First-principles data

Formula & Symmetry & Case & measured & Theory & Remark & Result \\
\hline
Ti$_{5}$HfCN$_{5}$ & No. 8 & +1% strain along [100], no Poisson relaxation & - & BLYP & - & density of states within about 0.4 eV of the Fermi energy 0.377 states/eV per atom \\
Co$_{2}$AgCu$_{2}$ & No. 166 & +1.2% (0001) biaxial strain & - & DFT-PBE & - & density of states within about 0.2 eV of the Fermi energy 0.592 states/eV per atom; degree of spin polarisation around E$_{F}$ -48.22 %; largest on-site spin moment 1.707 μ_B; strain energy 3.263 meV per atom; mean biaxial stress (tension positive) 3.395 GPa \\
ScNbO$_{4}$ & No. 115 & - & - & DFT-PBE & doubtful & average electron effective mass 0.62 m₀ \\
GaAlO$_{3}$ & No. 155 & - & - & DFT-PBEsol & - & hole effective mass (harmonic mean over directions) 1.769 m₀ \\
ScSi2TaO8 & I-4m2 & - & - & DFT-PBEsol & - & average electron effective mass 1.65 m₀ \\
PbSrTi$_{2}$O$_{6}$ & No. 123 & at 20 gigapascals & - & revPBE & doubtful & average electron effective mass 0.59 m₀ \\
K$_{5}$LiS$_{3}$ & No. 189 & - & - & B3LYP & - & calculated electronic band gap 2.93 eV \\
SiO$_{2}$ & No. 180 & - & - & PET-MAD-S 1.6+D3(BJ) (machine-learned potential) & - & lowest ω$_{opt}$(Γ) (< 0 if imaginary) -85.08 1/cm \\
Ca$_{3}$SO$_{6}$ & No. 63 & at 2 gigapascals & - & rSCAN & - & calculated electronic band gap 2.30 eV \\
RbLiTa$_{2}$O$_{6}$ & No. 25 & - & - & DFT-PBE & - & mean atomic volume 13.2 Å³ per atom \\
Fe$_{2}$CoNi$_{2}$ & No. 166 & - & - & MACE-MPA-0 (machine-learned potential) & - & lowest ω$_{opt}$(Γ) (< 0 if imaginary) 78.23 1/cm \\
PbGe$_{9}$ & No. 44 & -3% strain applied along the [100] axis & - & DFT-PBEsol & - & mean atomic volume 25.1 Å³ per atom \\
γ-TiCu & No. 129 & - & - & DFT-PBE & - & electronic density of states at the Fermi level N(E$_{F}$) 0.617 states/eV per atom; avg. Fermi velocity v$_{F}$ 3.895 10⁵ m/s \\
alpha-cristobalite-like CO$_{2}$ & - & +1.5% strain applied along the [001] axis & - & HSE06@PBE & - & calculated E$_{g}$ (direct) 9.141 eV \\
CaPbAl$_{4}$S$_{8}$ & No. 89 & - & - & DFT-PBE & - & formation energy from the elements -1.17 eV atom⁻¹ \\
PtPdFe$_{2}$ & No. 47 & - & - & DFT (LDA) & - & calculated electronic band gap 0.00 eV \\
In$_{2}$Ga$_{2}$As$_{3}$Sb & No. 8 & -1.5% (001) biaxial strain & - & PET-OMAD-S (machine-learned potential) & - & mean atomic volume 26.3 Å³ per atom \\
Ta4Ru2N3 & C2/m & -0.75% biaxial strain in the (001) plane & - & DFT-r2SCAN & - & mean atomic volume 12.7 Å³ per atom \\
Si$_{2}$GeO$_{6}$ & No. 5 & - & - & RPBE & - & average electron effective mass 0.67 m₀ \\
InCuH2O2 & P-4m2 & - & - & MACE-MPA-0 (machine-learned potential) & without LO-TO splitting & top zone-centre optical mode 3399 1/cm \\
zinc-blende CuO & - & - & CuO (C2/c): volume = 10.13 Å³/atom (diffraction) & MACE-MPA-0 (machine-learned potential) & - & mean atomic volume 11.6 Å³ per atom \\
SnSb & P4/mmm & +0.75% uniaxial strain along [110] & - & DFT-PBEsol & - & density of states within about 0.2 eV of the Fermi energy 0.569 states/eV per atom \\
Ga$_{2}$Al$_{3}$P$_{3}$As$_{2}$ & No. 160 & -0.75% (0001) biaxial strain & - & PET-OMat-S (machine-learned potential) & - & strain energy 1.309 meV per atom; mean biaxial stress (tension positive) -1.289 GPa \\
SnGe$_{7}$ & No. 215 & fixed SnSi$_{7}$ cell & - & DFT-PBE & - & longitudinal wave velocity of the polycrystalline aggregate 5.172 km s⁻¹; polycrystalline transverse sound velocity 2.696 km s⁻¹; Debye temperature from elastic constants 320.0 K \\